First-principles data

TiPbF6 in Fm-3m by HSE06 → volume 20.3 Å³ per atom
CaNa2S2 in P-3m1 by r²SCAN+D3(BJ) → volume 22.1 Å³ per atom
PtS in P42/mmc, +1% uniaxial strain along [100] by LDA → volume 18.1 Å³ per atom; vs measured: unstrained PtS (P42/mmc): volume = 18.36 Å³/atom (diffraction)
BeHF in I212121, -3% isotropic strain within the (100) plane by r2SCAN → volume 9.8 Å³ per atom
Al2ZnW in I-4m2, -2% isotropic strain within the (001) plane by r2SCAN → volume 14.1 Å³ per atom
In2Rh in I4/mcm by r²SCAN+rVV10 → volume 19.7 Å³ per atom
Fe2GdSi2 in I4/mmm by PBEsol → volume 14.6 Å³ per atom
ZrLuYP3 in Cmcm by r2SCAN → volume 20.6 Å³ per atom
AgAcOTe in P4/nmm by r2SCAN → volume 23.8 Å³ per atom
RuMnSrP2 in I-4m2 by PET-OMat-S (machine-learned potential) (remark: not the ground state) → volume 18.1 Å³ per atom
PtScP in F-43m by HSE06 → volume 18.0 Å³ per atom
SnCdO2 in I-42d by HSE06 → volume 17.8 Å³ per atom
Ta2Ti3C2N3 in P3m1 by PBEsol → volume 10.3 Å³ per atom
AlCuNiTi in F-43m by PET-OMAD-S (machine-learned potential) → volume 12.8 Å³ per atom
Rh5Mo3 in Amm2 by MACE-MPA-0 (machine-learned potential) → volume 14.5 Å³ per atom
MoTi3Si2 in Fmm2, [010] axis strained uniaxially by -1% by MS-B86bl → volume 15.1 Å³ per atom
WAg3O3F3 in R3 by Hartree-Fock (remark: doubtful: it relaxed to a cell whose proportions differ from the given one's by over 8%) → volume 16.2 Å³ per atom
ordered ZnGa0.5Al0.5 in C2/m by r2SCAN → volume 15.5 Å³ per atom
CaPbTe2 in R-3m by r2SCAN → volume 33.9 Å³ per atom
IrSrAs in P63/mmc by PET-OMat-S (machine-learned potential) → volume 23.9 Å³ per atom
MgCN2 in R-3m, [11-20] axis strained uniaxially by -3% by r2SCAN → volume 10.6 Å³ per atom
CSi3 in P-6m2, +1.5% isotropic strain within the (0001) plane by PET-OMat-S (machine-learned potential) → volume 15.1 Å³ per atom
ordered Ga0.8Al0.2N in I-4m2, at 2 gigapascals by r2SCAN → volume 11.1 Å³ per atom
NiIr2Ba in R3m by OFR2 → volume 22.1 Å³ per atom